Simulation summary

Zn5HgSe5Te (P3m1, no. 156) by PET-OMat-S (machine-learned potential) -> bulk modulus K 49 GPa
Ti3CN2 (C2/m), -1% biaxial strain in the (001) plane by DFT-PBEsol -> N(E) within ~0.4 eV of E_F 0.341 states/eV per atom, E_strain 3.780 meV per atom, average in-plane stress (σ_xx + σ_yy)/2 (tensile > 0) -6.223 GPa
tantalum niobium titanium carbide (Ta3NbTi2C6) (Pm, no. 6), +0.75% biaxial strain in the (001) plane by DFT-PBE -> d_max from Nb to its first coordination shell 2.280 Å, ε_zz (z normal to the (001) plane) -0.458 %
Ge3P4 (P63/m, no. 176) by PET-OMat-S (machine-learned potential) -> V/N 24.1 Å^3/atom
Al4TeSe2S (P3m1, no. 156) by PBE+D3(BJ) -> calculated band gap 0.59 eV
Co-Pt-Cu compound CoPt3Cu2 (P3m1, no. 156), -4.5% biaxial strain in the (11-20) plane by DFT-PBEsol -> calculated band gap 0.00 eV
Ti2Ru4RhAl3 (P4mm), -2.25% biaxial strain in the (110) plane by DFT-PBEsol -> ε_zz (z normal to the (110) plane) 1.677 %
δ′-dititanium nitride, -1% biaxial strain in the (001) plane by DFT-PBEsol -> N(E) within ~0.2 eV of E_F 0.397 states/eV per atom, E_strain 3.989 meV per atom, average in-plane stress (σ_xx + σ_yy)/2 (tensile > 0) -5.171 GPa
Sn3SiGe5C9 (P31m, no. 157) by DFT-PBEsol -> V/N 13.0 Å^3/atom
Sc2Se3 (R-3m) by PBE+D3(BJ) (remark: without LO-TO splitting) -> highest-frequency Γ mode without LO–TO splitting 293 cm-1
rocksalt tin(II) sulfide (Fm-3m, no. 225) by DFT-PBEsol (remark: without LO-TO splitting) -> highest-frequency Γ mode without LO–TO splitting 39 cm-1
ordered Zr0.5Ti0.5O2 (I-4m2, no. 119), +1.6% biaxial strain in the (001) plane, other dimensions held by DFT-PBE (remark: without LO-TO splitting) -> highest-frequency Γ mode without LO–TO splitting 590 cm-1; vs measured: unstrained Zr0.5Ti0.5O2 (alloy, Pbcn): highest zone-centre phonon 799 cm⁻¹ (Raman spectroscopy)
cadmium lanthanum tantalum nitride (Cd2LaTaN4) (I-4m2, no. 119), at 3 GPa by DFT-PBE -> V/N 14.2 Å^3/atom
La-Ni-Sn-Pb compound LaNi2SnPb (I4mm, no. 107) by DFT-PBE -> heat of formation -0.35 eV/atom
ordered Sn0.2Si0.8C (P3m1, no. 156), -1% uniaxial strain along [1-100] by DFT-HSE06 -> calculated E_g^dir 3.205 eV
ordered Ge0.5Si0.5C (Pmm2, no. 25) by DFT-PBE (remark: doubtful: it includes the strain energy of another functional's geometry) -> heat of formation 0.66 eV/atom
In4Ga4SSe7 (P3m1), at 4 GPa by PBE+D3(BJ) -> lattice parameter a 3.784 Å, lattice parameter c 30.81 Å, calculated density 5.751 g/cm³, average nearest-neighbor distance 2.508 Å, distance from selenium to the closest atom in its first coordination shell 2.465 Å, d_max from Se to its first coordination shell 2.593 Å
GeBi3SbS7 (P3m1, no. 156) by rev-vdW-DF2 -> V/N 24.7 Å^3/atom
hafnium titanium niobium nitride (HfTi2Nb3N6) (C2/m, no. 12), +1% uniaxial strain along [001] by DFT-PBE -> N(E) within ~0.4 eV of E_F 0.420 states/eV per atom
yttrium aluminum nitride (Y2AlN3) (I4/mmm, no. 139) by DFT-PBEsol -> modulus of rigidity (Hill average) 120.3 GPa, Young's modulus E in the Hill approximation 290.9 GPa, elastic stiffness c11 326.8 GPa, elastic stiffness c12 66.20 GPa, elastic stiffness c13 97.70 GPa
zirconium rhenium selenide (ZrReSe4) (P-6m2, no. 187), +2.4% uniaxial strain along [11-20] by DFT (LDA) -> calculated band gap 0.00 eV
HfTiNO (R3m) by LAK -> N(E) within ~0.2 eV of E_F 0.407 states/eV per atom, Fermi-surface average of v_F 5.559 10⁵ m/s
zirconium iron antimonide (Zr9Fe2Sb4) (P4/mbm, no. 127) by DFT-PBE -> heat of formation -0.50 eV/atom
In2AsPO8 (C2, no. 5) by DFT-PBE -> calculated E_g^dir 2.467 eV